Calculated properties

In experiments on Nb3Ga (Pm-3n), the volume is 17.21 Å³/atom (diffraction).
Q: What does MACE-MPA-0 (machine-learned potential) give for A15 Nb$_3$Ga?
A: The volume per atom is 17 A^3/atom.

Task: estimate the GGA-PBE result for La$_2$ScInO$_6$ in P2$_1$/c.
Answer: volume per atom 14 A^3/atom

Task: estimate the GGA-PBEsol result for a (0001) slab of Lu$_2$S$_3$ in R-3c (12.0 Å film).
Answer: E$_{surf}$ 0.3 J/m2

Experiment gives AlN (P63mc) a band gap of 6.3 eV (wurtzite, 298 K).
Q: What does r2SCAN+D3(BJ) give for wurtzite AlN?
A: The theoretical band-gap energy is 4.8 eV.

Task: estimate the r²SCAN result for GaAlPAs in R3m.
Answer: a-axis length 3.935 Å and unit cell dimension c 19.29 Å

Task: estimate the GGA-PBEsol result for a neutral Cd vacancy (V$_{\mathrm{Cd}}$) in KCdSb in P4/nmm (24-atom cell) (remark: doubtful: the moment doesn't fit the electron count, so bands are partly filled on this k-mesh).
Answer: total magnetic moment per cell 0.663 μB and largest atomic spin magnetic moment 0.045 μB

Q: What does GGA-PBE give for a substitutional Mo impurity at the Ti site (Mo$_{\mathrm{Ti}}$) in Hf$_2$ZrTi$_2$N$_5$ in C2/m (1 in 6)?
A: The density of states within about 0.4 eV of the Fermi energy is 0.363 states/eV per atom.

Q: What does PBE+D3(BJ) give for a freestanding sheet of HfSSe in P3m1 (1 layer)?
A: The conduction-band effective mass is 0.36 m₀.

Task: estimate the PBE+D3(BJ) result for a freestanding sheet of Janus PtSSe in P3m1 (2 layers).
Answer: cleavage energy E$_{cl}$ 0.7 J/m2

Task: estimate the optB86b-vdW result for NaAg$_2$ in P6/mmm.
Answer: density of states within about 0.4 eV of the Fermi energy 0.266 states/eV per atom

Experimentally, Si3N4 (phase not stated) has a mean surface energy of 1.8 J/m² (clean powder surface).
Task: estimate the non-SCC DFTB (tight binding) result for a (0001) slab of β-Si$_3$N$_4$ in P6$_3$/m (5.9 Å film).
Answer: E$_{surf}$ 1.6 J/m2

Task: estimate the PET-OMat-S (machine-learned potential) result for a (010) slab of rammelsbergite (NiAs$_2$) in Pnnm (11.5 Å film).
Answer: E$_{surf}$ 0.9 J/m2

Task: estimate the MACE-MPA-0+D3(BJ) (machine-learned potential) result for a freestanding sheet of BiSbSTe$_2$ in R3m (1 layer).
Answer: formation energy -0.2 eV/atom

Q: What does PET-OMat-S (machine-learned potential) give for a neutral I interstitial in FeI3 in P-31m (24-atom cell, Fe-rich) (remark: doubtful: it includes the strain energy of another functional's geometry)?
A: The ΔE$_f$ is 1.9 eV.

Q: What does revPBE give for VMoCoNi$_3$ in C2?
A: The volume per atom is 12 A^3/atom.

Task: estimate the SevenNet-0 (machine-learned potential) result for the neutral C interstitial (C$_{\mathrm{i}}$) in η-Hf$_3$N$_2$ in R-3m (35-atom cell, N-rich).
Answer: ΔE$_f$ -1.7 eV